Computed values

At the DFT-PBEsol level, Y3Sc4GaN8 (Pmmm, orthorhombic) (ε_[100] = +1%, uniaxial) shows a total energy per atom referenced to zero strain of 1.235 meV/atom and a tension-positive uniaxial stress of 3.172 GPa.
According to LAK, RuRhAl (I4mm, tetragonal) has a DOS near EF (about ±0.2 eV) of 1.271 states/eV per atom and a Fermi velocity averaged over the Fermi surface of 2.701 10⁵ m/s.
According to PBE0@PBE, LiMgN (Pnma) (-1.5% biaxial strain in the (100) plane) has a computed min. direct gap of 4.089 eV. When unstrained LiMgN (alloy, Fm-3m) is measured, the band gap is 3.3 eV.
At the AM05+SOC level, tetragonal YC2 (I4/mmm) shows a DOS near EF (about ±0.2 eV) of 0.253 states/eV per atom and a Fermi velocity averaged over the Fermi surface of 9.479 10⁵ m/s.
According to DFT (LDA), FeN (P6_3/mmc, hexagonal) has a DOS near EF (about ±0.2 eV) of 0.617 states/eV per atom, a Fermi velocity averaged over the Fermi surface of 3.457 10⁵ m/s, a spin polarization P close to the Fermi level of -42.39 % and a largest local spin magnetic moment μ_spin of 1.530 μ_B.
At the DFT-PBE level, NbReSi4 (C2/m) (+2.4% biaxial strain in the (001) plane, other dimensions held) shows a mean nearest-neighbor separation of 2.664 Å, a minimum first-shell coordination distance d_min of Nb of 2.671 Å and a longest Nb bond length in the first coordination shell of 2.706 Å.
At the DFT-PBEsol level, ZrS2 (I41/amd) shows a structural energy difference relative to the Fm-3m form of -135.1 meV/atom.
According to DFT-PBEsol, Ga2Al5As7 (C2) (C2 order with 52% unlike pairs) has a ρ_calc of 4.122 g/cm^3, a mean nearest-neighbor separation of 2.461 Å, a cell parameter a of 12.72 Å, a b-axis length of 5.686 Å, a unit-cell edge length c of 8.992 Å and a β (conventional cell) of 98.13 deg.